First-principles data

Compound; Space group; Case; Method; Remark; Result; measured
Cd3BeS4; I-42m, No. 121; Br-for-S substitution, 25% Br doping; HSE06; -; "calculated largest gap near E_F 1.208 eV; calculated occupied-unoccupied gap 0.000 eV"; -
ordered GaP0.5Sb0.5; P1, No. 1; neutral Ga antisite on the Sb site (site 1 of 2), supercell of 32 atoms; HSE06; -; calculated largest gap near E_F 0.497 eV; -
NbLa2O5; I4/m, No. 87; S-for-O substitution (next to 4 La), 1 out of 20; HSE06; -; "calculated largest gap near E_F 2.822 eV; calculated occupied-unoccupied gap 2.822 eV"; -
Zn8S4Se3Te; Pmm2, No. 25; -; OFR2; -; "calculated largest gap near E_F 1.019 eV; calculated occupied-unoccupied gap 1.019 eV"; -
MoLu2O6; I-42m, No. 121; Zr-for-Lu substitution, 1 out of 8; DD-r²SCANH; -; "calculated largest gap near E_F 3.202 eV; calculated occupied-unoccupied gap 2.469 eV; total spin moment m_s of the cell 1 μ_B; highest spin magnetic moment among all atomic sites 0.510 μ_B"; -
Sn2Ge6SeTe7; P1, No. 1; -; optPBE-vdW; -; "calculated largest gap near E_F 0.438 eV; calculated occupied-unoccupied gap 0.438 eV"; -
Al2GaInSb4; Amm2, No. 38; neutral Cu interstitial, supercell of 32 atoms; HSE06; -; "calculated largest gap near E_F 0.722 eV; calculated occupied-unoccupied gap 0.000 eV"; -
CdAgKS2; P2/c, No. 13; neutral Ag antisite on the Cd site, supercell of 30 atoms; EV93; -; "calculated largest gap near E_F 2.011 eV; calculated occupied-unoccupied gap 0.144 eV"; undoped CdAgKS2 (alloy, P-3m1): band gap 1.92 eV (diffuse reflectance)
zircon-type HfSiO4; -; -; LDA; -; "calculated largest gap near E_F 5.188 eV; calculated occupied-unoccupied gap 5.188 eV"; HfSiO4 (amorphous): band gap 6.0 eV
Ga4InP3As2; I-4m2, No. 119; neutral P self-interstitial, supercell of 30 atoms; r²SCAN+rVV10; -; "calculated largest gap near E_F 0.745 eV; calculated occupied-unoccupied gap 0.000 eV"; -
Hg2MgSTe2; Cm, No. 8; neutral Hg vacancy (next to 2 S and 2 Te), supercell of 36 atoms; HSE06; -; "calculated largest gap near E_F 1.188 eV; calculated occupied-unoccupied gap 1.188 eV"; -
double perovskite MoLa2LiO6; -; N-for-O substitution (site 2 of 3), 1 out of 24; HISS; doubtful: the cell may not be fully relaxed; "calculated largest gap near E_F 2.477 eV; calculated occupied-unoccupied gap 2.477 eV"; -
LaSeCl; Pnma, No. 62; neutral Cl self-interstitial, supercell of 24 atoms; HSE06; -; "calculated largest gap near E_F 2.171 eV; calculated occupied-unoccupied gap 0.000 eV"; -
zincblende ZnS; -; Cr-for-Zn substitution, 1 out of 16; HSE06; -; "calculated largest gap near E_F 1.177 eV; calculated occupied-unoccupied gap 1.077 eV; total spin moment m_s of the cell 4 μ_B; highest spin magnetic moment among all atomic sites 3.606 μ_B"; undoped ZnS (sphalerite, F-43m): band gap 3.6 eV (at Γ)
Tl2ScRbCl6; R3, No. 146; Ni-for-Tl substitution (site 1 of 2), 1 out of 6; HSE06; doubtful; calculated largest gap near E_F 2.803 eV; -
Bi2ZnRa2; C2/c, No. 15; -; HSE06; -; "calculated largest gap near E_F 0.694 eV; calculated occupied-unoccupied gap 0.694 eV"; -
Zn2Sn3MgO6; Cm, No. 8; neutral Sn vacancy (site 1 of 3), supercell of 24 atoms; r²SCAN+D3(BJ); -; "calculated largest gap near E_F 1.494 eV; calculated occupied-unoccupied gap 0.611 eV"; -
ordered Ga0.25Al0.75Sb; Pmm2, No. 25; neutral Ga antisite on the Al site (site 1 of 2), supercell of 32 atoms; PBEsol+D3(BJ); -; "calculated largest gap near E_F 0.693 eV; calculated occupied-unoccupied gap 0.693 eV"; -
ordered Ge0.25Si0.75; Pmm2, No. 25; neutral Si vacancy (next to 2 Ge and 2 Si), supercell of 32 atoms; SCAN+rVV10; doubtful: the moment doesn't fit the electron count, so bands are partly filled on this k-mesh; "calculated largest gap near E_F 0.277 eV; calculated occupied-unoccupied gap 0.000 eV"; -
Al2GeS; I-42d; -; HSE06; -; "calculated largest gap near E_F 1.822 eV; calculated occupied-unoccupied gap 1.822 eV"; -
scheelite-type BaMoO4; I41/a; Rh substituting for Mo, 1 in 4; TM; -; "calculated largest gap near E_F 1.057 eV; calculated occupied-unoccupied gap 0.202 eV"; BaMoO4 (I41/a): optical gap 4.43 eV (at an unstated temperature, by optical absorption, on a single crystal)
NaAuO2; P21/m; neutral O interstitial, 32-atom cell; SCAN; -; "calculated largest gap near E_F 1.713 eV; calculated occupied-unoccupied gap 1.713 eV"; -
orthorhombic perovskite TiBaO3; -; -; HSE06; -; "calculated largest gap near E_F 3.572 eV; calculated occupied-unoccupied gap 3.572 eV"; TiBaO3 (P4mm): band gap 3.2 eV (undoped)
ordered PtS1.5Se0.5; -; Te-for-S substitution (site 1 of 3) in a sheet, 16.7% Te doping; HSEsol; -; "calculated largest gap near E_F 1.913 eV; calculated occupied-unoccupied gap 1.913 eV"; -